Simulation summary

InAlS3 (space group C2/m) by LDA (VWN) -> calculated minimum vertical band gap 1.423 eV
ordered W0.5Mo0.5S2 (space group P-6m2), -3% uniaxial strain along [11-20] by revPBE0 -> calculated minimum vertical band gap 2.861 eV [experimental value: unstrained W0.5Mo0.5S2 (alloy, 2H, P63/mmc): smallest direct gap = 1.94 eV (80 K, reflectance spectroscopy)]
B3As2Sb (space group P3m1), -0.75% biaxial strain in the (10-10) plane by DFT-PBEsol -> calculated minimum vertical band gap 1.544 eV
Ba2WO5 (space group Pnma), +1% uniaxial strain along [001] by DFT-HSE06 -> calculated minimum vertical band gap 4.321 eV [experimental value: unstrained Ba2WO5 (Pnma): band gap = 3.9 eV (powder, UV-vis diffuse reflectance)]
ordered Mg0.5Hg0.5S (space group R-3m), at 4 GPa by QSGW -> calculated minimum vertical band gap 3.688 eV
Sc2C3N6 (space group C2/m) by MN12-SX -> calculated minimum vertical band gap 3.246 eV
Mg2PbS3 (space group P-3m1), -1% biaxial strain in the (0001) plane by PBEsol+D3(BJ) -> calculated minimum vertical band gap 2.012 eV
CN (space group Pnnm), -1% uniaxial strain along [010] by TASK -> calculated minimum vertical band gap 5.103 eV
ordered Ga0.2Al0.8P0.2Sb0.8 (space group R3m), +3% biaxial strain in the (0001) plane by r2SCAN+SOC -> calculated minimum vertical band gap 0.212 eV
GaAl2PAs2 (space group I-4m2) by DFT-HSE06 -> calculated minimum vertical band gap 2.244 eV
Mg3BN3 (space group P4/mmm) by DFT-HSE06 -> calculated minimum vertical band gap 1.593 eV
MgGa2GeN4 (space group I-42m), -1% uniaxial strain along [001] by RS-DDH -> calculated minimum vertical band gap 3.724 eV